InCu2Au3 [P-6m2]
functional: HSE06
remark: doubtful
electronic density of states near the Fermi level (within about 0.2 eV): 0.227 states/eV per atom

Ru2VZr [P4/mmm]
functional: PBEsol
electronic density of states near the Fermi level (within about 0.2 eV): 1.258 states/eV per atom
mean magnitude of the group velocity on the Fermi surface: 2.149 10⁵ m/s
polycrystalline shear modulus in the Voigt-Reuss-Hill approximation: 57.05 GPa
Hill-averaged Young's modulus: 157.8 GPa
C11: 361.0 GPa
C12: 117.4 GPa

TiBaP2 [R-3m]
functional: PBEsol
electronic density of states near the Fermi level (within about 0.2 eV): 0.284 states/eV per atom
mean magnitude of the group velocity on the Fermi surface: 5.030 10⁵ m/s
polycrystalline shear modulus in the Voigt-Reuss-Hill approximation: 40.16 GPa
Hill-averaged Young's modulus: 102.5 GPa
C11: 118.3 GPa
C12: 37.54 GPa

L12-ordered PtFe3, -2.4% (110) biaxial strain
functional: TM
electronic density of states near the Fermi level (within about 0.2 eV): 0.891 states/eV per atom
mean magnitude of the group velocity on the Fermi surface: 3.415 10⁵ m/s
degree of spin polarisation around E_F: -58.08 %
maximum local spin moment: 2.752 μ_B
strain energy per atom: 6.672 meV/atom
half-trace of the in-plane stress tensor (compression negative): -5.213 GPa
expt.: unstrained PtFe3 (ordered fcc, Pm-3m): ordered moment 2.7 μB (for Fe)

PdTi [Pmma], fixed TiAg cell
functional: PBEsol
electronic density of states near the Fermi level (within about 0.2 eV): 1.122 states/eV per atom
mean magnitude of the group velocity on the Fermi surface: 3.085 10⁵ m/s

Fe7Mn2 [P-31m]
functional: LAK
remark: not the ground state; doubtful
electronic density of states near the Fermi level (within about 0.2 eV): 1.555 states/eV per atom

CuRhZrSc [F-43m], +0.75% (001) biaxial strain
functional: LDA (VWN)
electronic density of states near the Fermi level (within about 0.2 eV): 0.775 states/eV per atom
mean magnitude of the group velocity on the Fermi surface: 3.793 10⁵ m/s

Zr2Ga [I4/mcm]
functional: r²SCAN+SOC
electronic density of states near the Fermi level (within about 0.2 eV): 0.921 states/eV per atom

rocksalt zirconium(III) nitride, (111) biaxial strain, ε_∥ = +3%, ε_⊥ = 0
functional: r2SCAN
electronic density of states near the Fermi level (within about 0.2 eV): 0.343 states/eV per atom
mean magnitude of the group velocity on the Fermi surface: 9.807 10⁵ m/s
Drude ħω_p (rms average over x, y and z): 8.418 eV
bare in-plane plasma frequency ω_p,ab: 8.405 eV
intraband plasma energy for polarisation parallel to the c axis: 8.446 eV
bulk resistivity × MFP, directional mean: 7.067 10⁻¹⁶ Ω m²
expt.: ZrN (Fm-3m): plasma energy 8.08 eV (film, Drude-Lorentz fit to a published dielectric function), plasma energy 7.66 eV (film, 295 K, Drude-Lorentz fit to published optical spectra)

VW3 [Fm-3m]
functional: PBEsol
electronic density of states near the Fermi level (within about 0.2 eV): 0.423 states/eV per atom
mean magnitude of the group velocity on the Fermi surface: 7.374 10⁵ m/s
Drude ħω_p (rms average over x, y and z): 7.151 eV
bulk resistivity × MFP, directional mean: 8.495 10⁻¹⁶ Ω m²

VWSi2C4 [P3m1]
functional: OFR2
electronic density of states near the Fermi level (within about 0.2 eV): 0.391 states/eV per atom

CsCl-type PdLu
functional: LDA
electronic density of states near the Fermi level (within about 0.2 eV): 0.525 states/eV per atom
mean magnitude of the group velocity on the Fermi surface: 8.087 10⁵ m/s